DFT results

(111)-oriented Na₂Te surface in Fm3̄m, 16.4 Å thick; revPBE; conduction band minimum below the vacuum level: 1.6 eV
Pt₄SeS₇ in P3m1, freestanding sheet, 3-layer slab; DFT (LDA) (remark: doubtful); conduction band minimum below the vacuum level: 5.3 eV
(001)-oriented α-cristobalite-like CO₂ surface, 12.7 Å thick; BLYP; conduction band minimum below the vacuum level: 3.5 eV
rutile MgF2 in P42/mnm, (001) surface, 4.6 Å film; DFT (PBEsol); conduction band minimum below the vacuum level: 1.8 eV
CdZnSb3I in Cc, (010) surface, 15.0 Å film; DFT (PBE); conduction band minimum below the vacuum level: 4.2 eV
(010)-oriented In₃PAsSb surface in Cm, 6.5 Å thick; hybrid DFT (HSE06); conduction band minimum below the vacuum level: 4.2 eV
(100)-oriented Ga₂RbCsS₄ surface in C2, 17.7 Å thick; PBE+D4; conduction band minimum below the vacuum level: 2.4 eV
SnZrSe₄, freestanding sheet; DFT (r2SCAN); conduction band minimum below the vacuum level: 6.2 eV
HfSSe in P3̄m1, freestanding sheet, 1-layer; DFT (LDA) (remark: doubtful); conduction band minimum below the vacuum level: 5.2 eV
ZnMgCl₄ in C2/m, freestanding sheet, 2-layer slab; PBE+D3; conduction band minimum below the vacuum level: 3.4 eV
BiSbTe₃ in P2₁/m, freestanding sheet, 2-layer slab; HSE06@PBE; conduction band minimum below the vacuum level: 4.2 eV
(001)-oriented rock salt BaO surface, 5.5 Å thick; DFT (LDA); conduction band minimum below the vacuum level: 1.3 eV [lab value: BaO (Fm-3m): electron affinity 1.3 eV]
3R-MoS2 in R3m, sheet, 3 layers; PBE+D3(BJ) (remark: doubtful); conduction band minimum below the vacuum level: 4.2 eV [lab value: MoS2 (P63/mmc): electron affinity 4 eV]
BiSb3Se4Te2 in Pm, sheet, 1 layer; HSE06@PBE; conduction band minimum below the vacuum level: 4.4 eV
(100)-oriented ZrO₂ surface in C2/m, 6.3 Å thick; DFT (PBEsol); conduction band minimum below the vacuum level: 3.2 eV [lab value: ZrO2 (phase not stated): electron affinity 2.5 eV]
Sn3S4Se2, sheet; DFT (PBEsol) (remark: doubtful); conduction band minimum below the vacuum level: 5.1 eV
(100)-oriented Mg₅Se₂Te₃ surface in C2/m, 13.7 Å thick; PBE0@PBE; conduction band minimum below the vacuum level: 3.4 eV
B₄N₃P in R3̄m, freestanding sheet, 3-layer slab; HSE06@PBE (remark: doubtful); conduction band minimum below the vacuum level: 2.7 eV
(110)-oriented HfSiO₄ surface in I4₁/amd, 4.6 Å thick; DFT (LDA); conduction band minimum below the vacuum level: 4.2 eV
In₄TeSe₂S in Pm, freestanding sheet, 2-layer slab; LAK (remark: doubtful); conduction band minimum below the vacuum level: 4.4 eV
(112̄0)-oriented Ge₄Si₃C surface in P3m1, 3.8 Å thick; DFT (PBE); conduction band minimum below the vacuum level: 4.3 eV
BP, neutral B-on-P antisite in a sheet, 32-atom cell; optB86b-vdW; conduction band minimum below the vacuum level: 5.3 eV
beta-HgS in F-43m, (110) surface, 22.9 Å film; PBEsol+D3(BJ); conduction band minimum below the vacuum level: 5.4 eV
MoSTe in Cm, sheet, 2 layers; DFT (LDA) (remark: doubtful); conduction band minimum below the vacuum level: 4.5 eV
MgTe, (110) surface slab, thickness t ≈ 12 Å; HSE06@PBE; conduction band minimum below the vacuum level: 3.9 eV
chalcopyrite BeSiAs2 in I-42d, (110) surface, 11.3 Å film; WC; conduction band minimum below the vacuum level: 4.8 eV
(111)-oriented Cu₂O surface in Pn3̄m, 4.9 Å thick; DFT (PBEsol); conduction band minimum below the vacuum level: 4.4 eV [lab value: Cu2O (cuprite, Pn-3m): electron affinity 3.1 eV (300 K, approximate value)]
(100)-oriented GeSnO₄ surface in Cmmm, 13.1 Å thick; DFT (PBE); conduction band minimum below the vacuum level: 7.3 eV
Sn₂HfS₅Se in Cm, freestanding sheet, 2-layer slab; PBE+D3(BJ); conduction band minimum below the vacuum level: 5.6 eV
GeP, freestanding sheet; DFT (PBE); conduction band minimum below the vacuum level: 4.1 eV
(001)-oriented rock salt RbCl surface, 9.8 Å thick; PBE+D3; conduction band minimum below the vacuum level: 1.2 eV [lab value: RbCl (Fm-3m): electron affinity 0.5 eV (film, photoelectric yield with synchrotron radiation)]
SiO₂, (100) surface slab, thickness t ≈ 8 Å; hybrid DFT (HSE06); conduction band minimum below the vacuum level: 2.0 eV